MgBeSe2 (P-4m2)
functional: r2SCAN+rVV10
magnetic moment per atom: 0.00 μB per atom

(11-20) rhombohedral CdAlGe3Si3AsS surface (No. 160)
functional: r²SCAN
work function φ: 4.79 eV

(1 1 6) tetragonal rubidium oxide Rb4O surface (No. 139)
functional: r2SCAN+rVV10
surface formation energy: 0.17 J/m^2

tetragonal copper beryllium oxide CuBe2O3 (No. 131), temperature: 300
functional: Boltzmann equation in the hybrid HSE06
remark: without scattering by spins
orientation-averaged phonon thermal conductivity at 300 K calculated with the HSE06 hybrid functional: 76.7 W/(m K)
lowest directional lattice thermal conductivity at 300 K from the Boltzmann transport equation with HSE06: 34.00 W/(m K)
max-to-min anisotropy ratio of the phonon thermal conductivity at 300 K from HSE06 BTE calculations: 2.88

(1 1 2) tetragonal ZnInGaGeN4 surface (No. 82)
functional: r²SCAN
remark: may be polar
surface formation energy: 2.02 J/m^2

triclinic LiAg2SbSeS3 (No. 1)
functional: DD-r2SCANH with spin-orbit coupling
calculated energy band gap: 1.88 eV

tetragonal scandium magnesium antimonide ScMgSb (No. 129)
functional: r2SCAN+rVV10
magnetic moment per atom: 0.00 μB per atom

scheelite-type sodium bismuth tungstate (No. 82)
functional: HSE06
calculated energy band gap: 4.22 eV
experimental value: NaBiW2O8 (alloy, I41/a): band gap = 3.47 eV (optical absorption)

tetragonal titanium iron antimonide Ti4FeSb2 (No. 140)
functional: r²SCAN
density: 6.26 g/cc
energy relative to the most stable decomposition products: 33 meV per atom
E_coh: 4.53 eV atom⁻¹
electronic DOS g(EF): 0.56 per eV per atom

PtSiS (P213)
functional: HSE06
calculated energy band gap: 1.97 eV

monoclinic LaY(BO3)2 (No. 14)
functional: r²SCAN
calculated Eg^dir: 5.19 eV

TiNbRu2 (Cmmm), (110) surface
functional: r²SCAN
surface formation energy: 2.50 J/m^2

AcP (Fm-3m)
functional: r2SCAN+rVV10
calculated energy band gap: 0.33 eV

tetragonal neodymium bismuth telluride NdBiTe (No. 129)
functional: r2SCAN+rVV10
K0: 61 GPa

hexagonal iridium boride Ir2B (No. 194)
functional: the Boltzmann equation for a metal (r2SCAN, scaled by Ziman's formula, with PBEsol's spin-orbit correction)
phonon-limited resistivity at 77 K from the Ziman formula (r2SCAN, including any spin-orbit correction): 2.47 uOhm cm

trigonal CaAs2O6 (No. 162)
functional: first-order quasi-harmonic phonons in HSE06 (with r2SCAN's k-mesh correction)
vibrationally corrected HSE06 volume V at T = 300 K: 11.59 Å3/atom
degree of cancellation of the positive part of the thermal expansion by negative-γ phonon modes at 300 K with the HSE06 hybrid functional: 1 %
HSE06 axial thermal expansivity along a at T = 300 K: 5.0 ×10⁻⁶ K⁻¹
thermal expansion coefficient along the b axis at 300 K (HSE06): 5.0 ×10⁻⁶ K⁻¹
coefficient of linear thermal expansion αc along c at 300 K calculated with the HSE06 hybrid functional: 8.9 ×10⁻⁶ K⁻¹
minimum principal thermal expansivity at 300 K calculated with HSE06: 5.0 ×10⁻⁶ K⁻¹

Ti2Nb2In (I4/mmm)
functional: anisotropic Eliashberg theory in r2SCAN
anisotropic Eliashberg Tc (r2SCAN): 2.9 K

tetragonal Ag2BeGeTe4 (No. 82)
functional: r2SCAN+rVV10
magnetic moment per atom: 0.00 μB per atom

tetragonal indium aluminum antimonide InAl3Sb4 (No. 121)
functional: HSE06
calculated Eg^dir: 1.72 eV

rhombohedral palladium aluminum oxide PdAlO2 (No. 166)
functional: r²SCAN
ΔEf: -2.23 eV atom⁻¹

(0 1 0) orthorhombic lithium ruthenium nitride LiRu7N surface (No. 38)
functional: r²SCAN
work function φ: 1.38 eV

orthorhombic copper manganese telluride CuMn2Te3 (No. 44)
functional: r²SCAN
K0: 47 GPa

TaO(PO4) (P4/n)
functional: DD-r2SCANH with spin-orbit coupling
calculated energy band gap: 6.72 eV

Mg3Ti2AlB12 (P6mm), spin-orbit: if heavy
functional: anisotropic Eliashberg theory in r2SCAN
anisotropic Eliashberg Tc (r2SCAN, with any spin-orbit correction): 40.6 K